Computed values

[DFT-r2SCAN] Cd1 Se2 Te2 Zn3 in Fmm2, orthorhombic: volume = 27.1 Å³/atom
[DFT-r2SCAN] Hf1 O6 Sn1 Sr2 in I4/m, tetragonal: volume = 13.5 Å³/atom
[DFT-PBEsol] N8 Si3 Zr3 in Pm, monoclinic: volume = 13.5 Å³/atom
[DFT-PBEsol] YScAl2O6 in R3: volume = 10.6 Å³/atom
[WC] ordered Cs0.5Rb0.5H in P4/mmm, tetragonal: volume = 28.8 Å³/atom
[PET-OMat-S (machine-learned potential)] Co1 Pd1 in R-3m, rhombohedral: volume = 13.4 Å³/atom
[DFT-PBEsol] YScO3 in R3: volume = 13.4 Å³/atom
[PET-MAD-S 1.6+D3(BJ) (machine-learned potential)] zinc-blende indium phosphide in F-43m, cubic: volume = 25.4 Å³/atom [experiment: volume 25.03 Å³/atom (diffraction)]
[DFT-PBEsol] Ce1 Hf3 O8 in Pm-3m, cubic: volume = 11.2 Å³/atom
[DFT (LDA)] ordered Bi2Te1.5Se1.5 in R-3m, rhombohedral: volume = 30.3 Å³/atom
[DFT-PBE] ordered Ba0.75Sr0.25O in Pm-3m, cubic: volume = 20.9 Å³/atom
[PET-OMat-S (machine-learned potential)] Co1 Fe1 Ti2 in P4/mmm, tetragonal: volume = 13.0 Å³/atom
[EAM (force field)] Ag2 Co1 Cu1 in P4mm, tetragonal: volume = 14.5 Å³/atom
[DFT-r2SCAN] ruthenium dioxide in P4_2/mnm, tetragonal: volume = 10.4 Å³/atom [experiment: volume 10.46 Å³/atom (diffraction)]
[rev-vdW-DF2] Bi1 Sb1 Sn1 Te4 in R3m, rhombohedral: volume = 33.6 Å³/atom
[DFT-PBEsol] Ag4 F1 O1 in P2/m, monoclinic: volume = 14.0 Å³/atom